We ran optB88-vdW on VMoN2 (R-3m) (on the lattice of ZrMoN2) and found that its DOS near EF (about ±0.2 eV) is 1.000 states/eV per atom, its mean carrier speed at the Fermi energy is 2.501 10⁵ m/s, its spin polarization near the Fermi level is 43.97 % and its largest local spin magnetic moment μ_spin is 1.649 μB.

When BN (hexagonal (α-BN), P63/mmc) is measured, the band gap is 6.0 eV (approximate). We ran B3LYP on w-BN (P63mc) and found that its computed energy gap is 7.29 eV.

We ran GGA-PBEsol on Al2GaInN4 (Cm) and found that its hole effective mass mh* harmonically averaged over directions is 0.563 m0.

When NiCoFe2 (Cm) (at 10 gigapascals) is calculated with GGA-PBE, the unit-cell edge length a is 8.248 Å, the lattice parameter b is 2.466 Å, the unit cell dimension c is 4.312 Å, the volumetric mass density is 8.804 g/cm^3, the average nearest-neighbour interatomic distance is 2.445 Å and the d_min(Ni–first shell) is 2.456 Å.

We ran GFN1-xTB (tight binding) on MoWS2Se2 (Cm) (biaxial ε∥ = +0.5%, (100) plane) and found that its volume per atom is 18.4 Å³/atom.

When Al4CaSrSi4 (P2/m) is calculated with revTPSS (remark: doubtful), the DOS near EF (about ±0.2 eV) is 0.113 states/eV per atom.

We ran GGA-PBE on Co4CdMgO8 (F-43m) (biaxial ε∥ = -1.5%, (110) plane) and found that its computed minimum direct energy gap is 0.594 eV.

We ran SevenNet-0 (machine-learned potential) on WSnO5 (Pmn2_1) (biaxial ε∥ = -2%, (001) plane) (remark: doubtful) and found that its strain energy Es is 11.41 meV/atom and its average in-plane stress (tensile positive) is -6.692 GPa.

Experiment gives unstrained RbBr (Fm-3m) a volume of 40.65 Å³/atom (diffraction). We ran r2SCAN+D3(BJ) on rocksalt RbBr (-3% strain applied along the [001] axis) and found that its volume per atom is 39.4 Å³/atom.

When TaLaBa2O6 (R-3) is calculated with r²SCAN, the computed minimum direct energy gap is 4.241 eV.

We ran LDA on Pb2SbTaO6 (Amm2) and found that its electron effective mass m* is 0.55 m0.

We ran GGA-PBE on Fe3Mn (P4/mmm) and found that its unit-cell edge length a is 4.008 Å, its unit cell dimension c is 2.796 Å, its volumetric mass density is 8.223 g/cm^3 and its average nearest-neighbour interatomic distance is 2.444 Å.

When PtRu3 (Pm-3m) is calculated with rev-vdW-DF2, the volume per atom is 13.9 Å³/atom.

We ran r²SCAN on Ni3Pd3Rb4S8 (C2) (biaxial ε∥ = +2%, (001) plane) and found that its electron effective mass m* is 1.12 m0.

When Al2NP (P3m1) (at 10 GPa) is calculated with r²SCAN (remark: without LO-TO splitting), the top zone-centre optical mode is 798 cm⁻¹.

When MoWO4 (P-6m2) (at 4 gigapascals) is calculated with LDA, the computed minimum direct energy gap is 1.230 eV.

When NiCoFeTi (P4mm) is calculated with GGA-PBE, the DOS near EF (about ±0.2 eV) is 0.884 states/eV per atom, the mean carrier speed at the Fermi energy is 1.964 10⁵ m/s, the spin polarization near the Fermi level is -60.10 % and the largest local spin magnetic moment μ_spin is 2.129 μB.

We ran GGA-PBE on CoAg2Al (P3m1) (at 5 GPa) (remark: doubtful) and found that its magnetic moment per atom is 0.24 μB per atom.

We ran HSEsol on As2GaAlN4 (P3m1) (remark: doubtful: the step to a band edge, which was taken from another method's bands, may not hold here) and found that its computed energy gap is 0.55 eV.

We ran r²SCAN on FeMnMo4B4 (P4/m) (remark: doubtful: it includes the strain energy of another functional's geometry) and found that its heat of formation is -0.45 eV atom⁻¹.

We ran LDA on SnMgSSe (R3m) and found that its arithmetic mean of the Voigt and Reuss shear moduli is 34.16 GPa, its VRH-averaged elastic modulus E is 87.61 GPa, its stiffness matrix element C11 is 107.3 GPa, its stiffness matrix element C12 is 41.14 GPa and its stiffness matrix element C13 is 50.66 GPa.

We ran MACE-MPA-0 (machine-learned potential) on CrZrHfN3 (I4mm) and found that its arithmetic mean of the Voigt and Reuss shear moduli is 101.2 GPa, its VRH-averaged elastic modulus E is 266.2 GPa, its stiffness matrix element C11 is 386.6 GPa, its stiffness matrix element C12 is 177.1 GPa, its stiffness matrix element C13 is 148.3 GPa and its stiffness matrix element C33 is 448.3 GPa.

When TiZrPb2O6 (P4/mmm) (at 2.5 gigapascals) is calculated with GGA-PBEsol, the unit-cell edge length a is 5.660 Å, the unit cell dimension c is 4.041 Å, the volumetric mass density is 8.332 g/cm^3, the average nearest-neighbour interatomic distance is 2.139 Å, the d_min(Pb–first shell) is 2.830 Å and the longest Pb bond length in the first coordination shell is 2.845 Å.

We ran optB86b-vdW on Si2CGe (P3m1) (at 16 gigapascals) and found that its DOS near EF (about ±0.4 eV) is 0.249 states/eV per atom.

When ZnMgO2 (P3m1) (-1.6% strain applied along the [0001] axis) is calculated with GGA-PBE, the lowest Γ-point phonon frequency excluding acoustic modes (imaginary reported as negative) is 131.5 cm⁻¹ and the orientationally averaged electronic relative permittivity εr,∞ is 3.767.

We ran PET-OMat-S (machine-learned potential) on Ge3Si3N8 (C2) (-4.5% strain along [001], no Poisson relaxation) and found that its strain energy Es is 21.70 meV/atom and its uniaxial stress σ (positive in tension) is -14.81 GPa.

We ran LDA on NbReS3Se (P3m1) (remark: doubtful: it includes the strain energy of another functional's geometry) and found that its heat of formation is -0.83 eV atom⁻¹.

When Ga2InScN4 (Pm) is calculated with PET-OMat-S (machine-learned potential), the heat of formation is -0.63 eV atom⁻¹.

We ran optB88-vdW on CoBiO2S (Pmm2) (at 4.5 gigapascals) and found that its volume per atom is 14.1 Å³/atom.

Measurements on unstrained SnZnCu2Se4 (stannite, I-42m) find a = 5.681, c = 11.34 Å (300 K) and a density of 5.675 g/cm³ (300 K, X-ray). We ran r²SCAN on stannite-type SnZnCu2Se4 (-1.6% strain applied along the [100] axis) and found that its unit cell dimension c is 11.49 Å, its volumetric mass density is 5.652 g/cm^3, its average nearest-neighbour interatomic distance is 2.435 Å, its d_min(Se–first shell) is 2.405 Å, its longest Se bond length in the first coordination shell is 2.583 Å and its mean strain normal to the load axis is 0.625 %.

When Mo3VCs2O12 (C2) is calculated with PBE+U, the heat of formation is -2.22 eV atom⁻¹.

Measurements on unstrained SnO2 (rutile, P42/mnm) find a highest zone-centre phonon of 777 cm⁻¹ (single crystal, B2g mode). We ran LDA on cassiterite (SnO2) (-1.5% strain applied along the [001] axis) (remark: without LO-TO splitting) and found that its top zone-centre optical mode is 752 cm⁻¹.